Calculated properties

CaCr2S4 (P2/m), up-up-down spin configuration by HSE06 → net magnetic moment 0.3 μB per atom
IrPSb (P2_1/c) by SevenNet-0 (machine-learned potential) → volume 19 Å³ per atom
Sc2Hf5ZrN8 (I4/mmm) by SCAN → density of states within about 0.4 eV of the Fermi level 0.276 states/eV per atom
MnAu2 (I4/mmm) by PET-OMat-S (machine-learned potential) → shear modulus (Hill average) 25.62 GPa, Young's modulus (Hill average) 71.75 GPa, elastic constant C11 123.8 GPa, elastic constant C12 120.7 GPa, elastic constant C13 107.2 GPa, elastic constant C33 169.7 GPa
Ge3Si6C (R3m), -1% biaxial strain in the (0001) plane by r²SCAN → density of states within about 0.2 eV of the Fermi level 0.056 states/eV per atom, energy relative to the unstrained cell 2.654 meV/atom, mean in-plane stress, positive in tension -2.242 GPa
As4C5 (R3c) by r2SCAN+D3(BJ) → formation energy 1.4 eV per atom
CsNa2P (R-3m), with the lattice vectors of CsNa2As by GGA-PBEsol → bulk modulus 11 GPa
SrAg2SnS3Se (P2) by r²SCAN → hole mass (harmonic mean over directions) 0.407 m_e, median energy of the optical transitions 5.305 eV, energy relative to the P1 order 0.083 meV/atom
Sr2GeO4 (Ama2) by HSE06 → computed band gap 4.9 eV
orthorhombic antiperovskite OSiSr3, (001) in-plane biaxial strain of +2.4% by r²SCAN → volume 27 Å³ per atom [measured: unstrained OSiSr3 (Pnma): volume 25.54 Å³/atom (diffraction)]
C8H6Se2 (P2_1/c), at 1.5 gigapascals by rVV10 → lowest optical phonon at the zone centre (negative if imaginary) 40.72 cm⁻¹
VMnCo6 (P-6m2) by r²SCAN → volume 10 Å³ per atom
BeHg2Mg2S8Zn3 (Pm) by r²SCAN → computed smallest direct gap 1.465 eV
cadmium metavanadate (P-31m) by r²SCAN → formation energy -2.3 eV per atom
hexagonal caesium nickel fluoride, ferromagnetic configuration by PBEsol+SOC → largest spin moment on one atom 1.626 μB, largest orbital moment on one atom, in size 0.140 μB [measured: CsNiF3 (P63/mmc): ordered moment 2.26 μB (for Ni, neutron diffraction)]
ordered Rb0.5K0.5C (Pmm2) by r²SCAN → volume 26 Å³ per atom
Pd2Ti2VZr3 (C2) by r²SCAN → density of states within about 0.2 eV of the Fermi level 1.111 states/eV per atom
C2SiTi3 MAX phase, at 3 gigapascals by HSE06 → computed band gap 0.0 eV [measured: C2SiTi3 (P63/mmc) at ambient pressure: band gap 0 eV (a metal, no gap)]
F5FeRb2 (P4/mmm), uniaxially strained by +3% along [001] by DD-r2SCANH → net magnetic moment 0.0 μB per atom
ordered Ba1.5Sr1.5Sn0.5Ge1.5Pb (C2) by GAM → computed band gap 0.0 eV
MnNi2Pt (P4/mmm) by HSE06 → computed band gap 0.0 eV
AlBi2FeO6 (P4/mmm) by HSE06 (remark: doubtful: it includes the strain energy of another functional's geometry) → formation energy -1.6 eV per atom
CoPtSe4 (P1) by r²SCAN → computed band gap 0.0 eV
CoRh2Y2 (Immm), at 15 gigapascals by r²SCAN → computed band gap 0.0 eV